DFT results

We ran r2SCAN+rVV10 on rhombohedral In2S3 [R-3m] (remark: without LO-TO splitting) and found that its top zone-centre optical mode is 297 cm⁻¹. In the lab, In2S3 (tetragonal defect spinel, I41/amd) shows a highest zone-centre phonon of 367 cm⁻¹ (Raman scattering).
When sulvanite-type Cu3TaSe4 (+0.8% uniaxial strain parallel to [111]) is calculated with r2SCAN (remark: without LO-TO splitting), the top zone-centre optical mode is 279 cm⁻¹.